DFT results

When Bi_Ca in rock-salt CaO (substituted fraction x = 1/16) is calculated with DFT (LDA) (remark: doubtful: the moment doesn't fit the electron count, so bands are partly filled on this k-mesh), the calculated maximum bandgap in the neighbourhood of the Fermi energy is 3.234 eV and the calculated E_gap (HOMO-LUMO) is 0.000 eV. When undoped CaO (Fm-3m) is measured, the band gap is 7.03 eV.

When P substituting for Se (site 4 of 4) in W3ReSe8 (Imm2) (1 in 16) is calculated with GFN1-xTB (tight binding), the DOS within ~0.4 eV of EF is 0.157 states/eV per atom.

We ran hybrid DFT (HSE06) on Ga_Ge (next to 4 Ni, 4 Pd and 1 Ti) in TiPdNi2Ge2 (P4mm) (substituted fraction x = 1/8) and found that its DOS within ~0.4 eV of EF is 0.381 states/eV per atom, its spin polarization near the Fermi level is -0.34 %, its total spin moment per cell is 7.628 Bohr magnetons and its largest local spin magnetic moment μ_spin is 0.916 Bohr magnetons.

We ran hybrid DFT (HSE06) on Mg4PbSe5 (Imm2) and found that its formation energy per atom is -1.19 eV/atom.

When neutral Ge_i in SrCuGe (P4/nmm) (24-site supercell, all Δμ = 0 relative to the elemental phases) is calculated with r²SCAN+SOC (remark: doubtful: it includes the strain energy of another functional's geometry), the energy of formation is 1.32 eV.

When a neutral C vacancy (site 3 of 3) in HfNb5C3N3 (P3m1) (48-atom cell, from the pure elements) is calculated with DFT (r2SCAN), the energy of formation is 1.31 eV.

We ran hybrid DFT (HSE06) on Li substituting for Cu (next to 2 Ag and 10 Cu) in NiAg2Cu5 (Pmmm) (1 in 20) and found that its DOS within ~0.4 eV of EF is 0.263 states/eV per atom.

When the (001) surface of SrRu2Ge2 (Fddd) (9.7 Å film) is calculated with DFT (r2SCAN), the surface energy σ is 2.14 J m⁻².

When a neutral Pd vacancy in LaRhPdSi2 (I-4m2) (25-atom cell, from the pure elements) is calculated with PET-MAD-S 1.6 (machine-learned potential), the energy of formation is 2.00 eV.

We ran DFT-PBEsol on Na_Ca in CaScNi2Al4 (Amm2) (substituted fraction x = 1/4) and found that its DOS within ~0.4 eV of EF is 0.491 states/eV per atom.

When CrB-type ScSi is calculated with DFT (r2SCAN), the lattice constant a is 3.995 Å, the b-axis lattice constant is 9.894 Å and the c lattice constant is 3.660 Å. As measured, ScSi (Cmcm) has a = 3.988, b = 9.882, c = 3.659 Å (powder, experimental cell quoted from ICSD 42946, on the paper's own axes).

When Mo substituting for Si in CuSiO3 (Pmma) (1 in 8) is calculated with hybrid DFT (HSE06) (remark: not the ground state; doubtful), the calculated maximum bandgap in the neighbourhood of the Fermi energy is 1.749 eV, the calculated E_gap (HOMO-LUMO) is 1.663 eV, the total spin moment per cell is 6 Bohr magnetons and the largest local spin magnetic moment μ_spin is 1.429 Bohr magnetons. In experiments on undoped CuSiO3 (dehydrated dioptase, R-3), the band gap is 3.52 eV (powder, 300 K, UV-VIS reflectance).

When the (10-10) surface plane of TiTaAl (P6_3/mmc) (film thickness 7.9 Å) is calculated with HSE12, the work function Φ is 3.96 eV.

When Bi_Te in PtSeTe (P-3m1) (12.5% Bi doping) is calculated with DFT (r2SCAN), the DOS within ~0.4 eV of EF is 0.271 states/eV per atom.

When the (110) surface plane of MgNbZn2 (P4/mmm) (film thickness 8.3 Å) is calculated with hybrid DFT (HSE06), the calculated energy gap is 0.00 eV.

When Cl_Se (site 1 of 4) in MgCd3Se2Te2 (P3m1) (substituted fraction x = 1/12) is calculated with hybrid DFT (HSE06) (remark: doubtful: it includes the strain energy of another functional's geometry), the substitutional energy is 0.80 eV.

When Zn2ZrF8 (C2/m) is calculated with WC (remark: doubtful: it includes the strain energy of another functional's geometry), the formation energy per atom is -3.00 eV/atom.

We ran DFT-PBEsol on the (100) surface plane of RbNaO (P4/nmm) (film thickness 4.0 Å) and found that its surface energy σ is 0.15 J m⁻².

When Ge_Si in YPt2Si (Pnma) (substituted fraction x = 1/8) is calculated with DFT (LDA) (remark: doubtful: it includes the strain energy of another functional's geometry), the substitutional energy is 0.60 eV.

When neutral V_Te (next to 3 Hg and 1 Zn) in HgZn3STe3 (P3m1) (32-site supercell, all Δμ = 0 relative to the elemental phases) is calculated with DFT-PBEsol, the energy of formation is 0.94 eV.

When neutral V_Te (site 3 of 5) in Mg2Cd4SeTe5 (Pmm2) (24-atom supercell) is calculated with DFT (r2SCAN), the average outward movement of the atoms coordinating the defect site is -0.123 Å and the largest displacement of a host atom is 0.995 Å.

We ran DFT (r2SCAN) on V substituting for Ta in Ba2HoTaO6 (Fm-3m) (1 in 4) and found that its total spin moment per cell is 16 Bohr magnetons and its largest local spin magnetic moment μ_spin is 3.881 Bohr magnetons.

We ran DFT-PBEsol on Na3HCl2 (P-3m1) and found that its calculated energy gap is 3.90 eV.

When the (110) surface plane of SnGe5 (Cmc2_1) (12.3 Å layer with hydrogen surface passivation) is calculated with TM (remark: doubtful: it includes the strain energy of another functional's geometry), the surface energy referenced to the bulk and molecular H2 is 0.400 J m⁻².

When Cs6GaBAs4 (C2) is calculated with DFT (r2SCAN), the formation energy per atom is -0.56 eV/atom.

We ran hybrid DFT (HSE06) on neutral Fe_Mn in MnRuFeAl (R3m) (32-atom supercell) and found that its DOS within ~0.4 eV of EF is 0.363 states/eV per atom, its spin polarization near the Fermi level is -23.47 %, its total spin moment per cell is 16.94 Bohr magnetons and its largest local spin magnetic moment μ_spin is 3.908 Bohr magnetons.

When GaAl7As4Sb4 (R3m) is calculated with HISS, the calculated maximum bandgap in the neighbourhood of the Fermi energy is 1.391 eV and the calculated E_gap (HOMO-LUMO) is 1.391 eV.

We ran PBEsol+D3 on the (101) surface plane of SrGaAlSe4 (P4/nbm) (film thickness 4.8 Å) and found that its calculated energy gap is 2.39 eV.

When a neutral N vacancy (next to 3 Si and 1 Sn) in SnGe2Si3N8 (R3m) (28-atom cell, from the pure elements) is calculated with PET-OMAD-S+D3(BJ) (machine-learned potential), the energy of formation is 2.19 eV.

We ran PET-OMat-S (machine-learned potential) on the (10-10) surface plane of Mg6PtGa2 (P-62m) (film thickness 20.1 Å) and found that its surface energy σ is 0.77 J m⁻².

We ran DFT-PBEsol on the (100) surface plane of CaTi2Ir2 (I4/mmm) (film thickness 8.4 Å) and found that its work function Φ is 3.63 eV.

We ran mTASK on the (001) surface plane of AgAs2 (P2_1/c) (film thickness 7.7 Å) and found that its work function Φ is 4.82 eV.